Calculated properties

Formula  Space group  Case  Functional  Remark  Result  experiment
Pb$_3$Ge$_2$Si  P3m1  -  DFT (PBE)  -  ΔE$_f$ 0.32 eV/atom  -
Co$_2$CaAs$_2$  I4/mmm  -  DFT (PBE)  -  mean density of states in a window of roughly ±0.2 eV centred on E$_F$ 0.552 states/eV per atom; near-E$_F$ spin polarization 21.31 %; largest local spin magnetic moment μ$_{spin}$ 0.655 Bohr magnetons  ordered moment 0.37 μB (for Co, 10 K, saturation magnetisation)
GeSiO4  Cmmm  (100) surface, 6.1 Å film  PBE+D3  -  ionisation energy 8.07 eV  -
NiCo$_3$Si$_8$  Pmmm  neutral Si self-interstitial, 24-atom cell, from the pure elements  DFT (PBEsol)  -  formation energy E$_f$ 3.00 eV  -
Be$_2$B  -  (111) slab, about 11 Å thick, with Sc for the outermost Be  DFT (PBE)  -  electron work function 3.80 eV  -
Yb  Fm-3m  neutral Yb vacancy, 27-atom cell, from the pure elements  DFT (PBEsol)  -  formation energy E$_f$ 1.21 eV  -
Ga6N5As  P3m1  neutral N vacancy (site 2 of 5), 36-atom cell  DFT (PBEsol)  -  mean density of states in a window of roughly ±0.4 eV centred on E$_F$ 0.204 states/eV per atom  -
HfNBr  Pmmn  neutral vacancy on the Hf sublattice, 24-atom cell  hybrid DFT (HSE06)  -  calculated largest spacing between adjacent energy levels near the Fermi level 2.269 eV; calculated electronic gap between occupied and empty levels 0.000 eV; total magnetic moment per cell 4 Bohr magnetons; largest local spin magnetic moment μ$_{spin}$ 0.518 Bohr magnetons  -
ordered Ge$_{0.75}$Si$_{0.25}$O$_2$  C2  Al atom occupying a Ge lattice site (site 2 of 2), 1 in 6  mBJ  -  calculated largest spacing between adjacent energy levels near the Fermi level 5.724 eV; calculated electronic gap between occupied and empty levels 0.432 eV  -
SnCuAg$_2$(100)  Pmn2$_1$  9.2 Å film  DFT (PBE)  -  electron work function 4.38 eV  -
ordered In$_{0.125}$Ga$_{0.25}$Al$_{0.625}$N  P-42m  neutral antisite In on the Al sublattice (site 2 of 2), 32-atom cell, from the pure elements  DFT (PBE)  -  formation energy E$_f$ 3.69 eV  -
GeSi4C  P3m1  neutral Si-on-Ge antisite, 24-atom cell, from the pure elements  DFT (PBEsol)  -  formation energy E$_f$ -0.15 eV  -
Ru$_3$NbTa$_2$(110)  P4/mmm  6.5 Å film  DFT (PBE)  -  average nearest-neighbor distance 2.657 Å; slab thickness d between the centres of the outermost atoms 4.558 Å; shortest interatomic distance 2.597 Å  -
W2B  I4/mcm  neutral B vacancy, 24-atom cell  DFT (LDA)  -  mean density of states in a window of roughly ±0.4 eV centred on E$_F$ 0.551 states/eV per atom  -
CaIn2  P63/mmc  (11-20) surface, 7.3 Å film  DFT (r2SCAN)  -  calculated band-gap energy 0.00 eV  -
GeBiSbSe$_4$  R3m  neutral antisite Se on the Sb sublattice, 28-atom cell  rev-vdW-DF2  -  calculated largest spacing between adjacent energy levels near the Fermi level 0.325 eV; calculated electronic gap between occupied and empty levels 0.000 eV  -
alpha-Sr2CrO4  I4/mmm  (001) surface, 12.5 Å film  DFT (PBE)  -  net magnetic moment μ 0.29 μ_B/atom  -
TiPt8  I4/mmm  (001) surface, 3.9 Å film  DFT (r2SCAN)  doubtful: it includes the strain energy of another functional's geometry  E$_{surf}$ 2.25 J/m2  -
Al$_2$B$_3$N$_5$  C2  neutral vacancy on the N sublattice (site 2 of 3), 30-atom cell  DFT (PBE)  -  calculated largest spacing between adjacent energy levels near the Fermi level 2.104 eV; calculated electronic gap between occupied and empty levels 0.352 eV  -
4H-PbI$_2$  P6$_3$mc  -  PBE+D3(BJ)  -  directional harmonic mean hole mass ⟨1/m$_h$*⟩⁻¹ 0.722 m_0  -
K$_3$Cl$_2$Br(001)  Immm  20.7 Å film  PBE+D3  -  electron affinity 1.42 eV  -
Ru$_2$YSi$_2$  I4/mmm  neutral vacancy on the Si sublattice, 25-atom cell  rSCAN  -  mean density of states in a window of roughly ±0.4 eV centred on E$_F$ 0.632 states/eV per atom  -
PbSnI6  R3  sheet, 2 layers  r2SCAN+rVV10  -  ionisation energy 6.40 eV  -
MoSSe  P6$_3$mc  nanosheet, 1 layer  DFT (LDA)  doubtful  electron affinity 3.84 eV  -
CrV$_3$  Fm-3m  Ta atom occupying a vanadium lattice site (next to 4 Cr and 4 V), 1 in 24  DFT (PBEsol)  -  mean density of states in a window of roughly ±0.4 eV centred on E$_F$ 1.339 states/eV per atom  -
SnGeSiN$_4$  Imma  Ga atom occupying a Ge lattice site, 1 in 4  DFT (LDA)  doubtful: the moment doesn't fit the electron count, so bands are partly filled on this k-mesh  total magnetic moment per cell 0.589 Bohr magnetons; largest local spin magnetic moment μ$_{spin}$ 0.099 Bohr magnetons  -
NbMg$_{14}$Ca  P-6m2  neutral vacancy on the Mg sublattice (next to 2 Ca and 10 Mg), 48-atom cell  DFT (PBEsol)  -  mean density of states in a window of roughly ±0.4 eV centred on E$_F$ 0.587 states/eV per atom  -
rhombohedral Bi$_2$Se$_3$  R-3m  nanosheet, 3 layers  optB88-vdW  -  ionisation energy 5.74 eV  -
Li2MnO2  P-3m1  (0001) surface, 10.5 Å film  PW91  -  ionisation energy 1.68 eV  -
HfNbTi2O8  Cmm2  neutral O vacancy (site 1 of 4), 24-atom cell  DFT (PBEsol)  -  average displacement of first-nearest-neighbor atoms away from the defect site -0.056 Å; largest displacement magnitude among host-lattice atoms 0.217 Å  -
Ta2O5  Cmmm  (010) surface, 19.7 Å film  HSE06@PBE  -  calculated band-gap energy 2.80 eV  bulk Ta2O5 (phase not stated): band gap 4.0 eV
LaNi2As2  P4/nmm  (100) surface, 8.4 Å film  DFT (PBE)  -  mean density of states in a window of roughly ±0.2 eV centred on E$_F$ 0.668 states/eV per atom  -